1. Al5GaSb3As3 (space group Pm), +1.5% [001] uniaxial strain, lateral dimensions fixed: HSE06@PBE theoretical Eg 1.13 eV
2. Sn2RuPdLa (space group I-4m2), +0.8% axial strain in the [001] direction: DFT-PBE cell length a 4.444 angstrom, cell length c 11.56 angstrom, theoretical density 8.490 g cm⁻³, avg. NN distance rNN 2.805 angstrom, shortest bond length from La to its first coordination sphere 3.467 angstrom, longest La bond length in the first coordination shell 3.646 angstrom
3. FeBi2ScO6 (space group R3): DFT-PBEsol (remark: doubtful) electron effective mass 3.40 mₑ
4. In2Al5P2Sb5 (space group Cm): PET-OMat-S (machine-learned potential) (remark: without LO-TO splitting) highest Γ-point phonon frequency 381 cm-1
5. MoW3Se8 (space group P-6m2): rVV10 cell length a 3.353 angstrom, cell length c 26.34 angstrom, theoretical density 8.286 g cm⁻³, avg. NN distance rNN 2.572 angstrom
6. Nb2AsP (space group Cm), -2% axial strain in the [100] direction: PET-OMAD-S (machine-learned potential) V/N 16.2 Å^3/atom
7. NbFeBa2O6 (space group P4/mmm): HSE03 (remark: not the ground state) maximum site-projected spin moment 4.220 Bohr magnetons
8. Co6MgGe6 (space group P6/mmm), (10-10) biaxial strain, ε = +1%: DFT-PBEsol V/N 12.8 Å^3/atom [measured: unstrained Co6MgGe6 (P6/mmm): volume = 13.27 Å³/atom (diffraction)]
9. InSc3N4 (space group C2/c): DFT-PBEsol (remark: doubtful: it includes the strain energy of another functional's geometry) energy relative to the ordered Fmmm structure -8.367 meV atom⁻¹
10. NbTaK2O6 (space group P4/mmm): DFT-PBEsol E_f -2.70 eV per atom
11. AlGaN2 (space group Cm), (100) biaxial strain, ε = -1.2%: GLLB-SC theoretical Eg 4.57 eV
12. TiGeO4 (space group P-4m2): DFT (LDA) E_f -2.57 eV per atom
13. MoW2TaS8 (space group P-6m2): DFT (LDA) (remark: doubtful) D(E) averaged from about 0.4 eV below to about 0.4 eV above EF 0.172 states/eV per atom
14. TaWC2 (space group Fd-3m): DFT-PBEsol (remark: doubtful: it includes the strain energy of another functional's geometry) energy relative to the ordered R-3m structure 0.751 meV atom⁻¹
15. tetragonal BiOCl (space group P4/nmm), +4.5% uniaxial strain along [110]: PBE+D3(BJ) V/N 18.9 Å^3/atom [measured: unstrained BiOCl (P4/nmm): volume = 18.59 Å³/atom (diffraction)]
16. TiZrO4 (space group Pmn21), (001) biaxial strain, ε = -1%: DFT-PBE cell length a 3.110 angstrom, unit cell dimension b 9.445 angstrom, cell length c 4.814 angstrom, theoretical density 4.770 g cm⁻³, avg. NN distance rNN 2.002 angstrom, shortest bond length from Ti to its first coordination sphere 1.939 angstrom [measured: unstrained TiZrO4 (orthorhombic, Pbcn): density = 5.15 g/cm³ (theoretical density from unit cell)]
17. ZrHfSe4, 2D sheet: LAK ionisation energy 5.85 eV
18. Ta3SiC4 (space group P-43m), +3% uniaxial strain along [001]: DFT (r2SCAN) D(E) averaged from about 0.2 eV below to about 0.2 eV above EF 0.506 states/eV per atom, E(ε) − E(0) 6.679 meV atom⁻¹, uniaxial stress (tension positive) 5.668 GPa
19. SnFe3Mn3Ge (space group P-6m2): DFT-PBEsol V/N 12.3 Å^3/atom
20. Pd3Co5Fe8 (space group Cmm2): EAM (force field) (remark: doubtful: it relaxed to a cell whose proportions differ from the given one's by over 8%) incompressibility 182 GPa
21. MgBaOSe (space group Pm): SevenNet-l3i5 (machine-learned potential) wavenumber of the lowest-lying optical phonon at the Brillouin zone centre (negative if imaginary) 26.94 cm-1
22. Ge3Si (space group R3m), (11-20) biaxial strain, ε = +1.2%: DFT-PBEsol wavenumber of the lowest-lying optical phonon at the Brillouin zone centre (negative if imaginary) 66.65 cm-1
23. Y2ScN3 (space group P-3m1): DFT-PBEsol incompressibility 181 GPa
24. In4PAsSb2 (space group R3m), (0001) biaxial strain, ε = -1%: DFT-PBEsol relative change in the (0001) interplanar spacing 0.631 %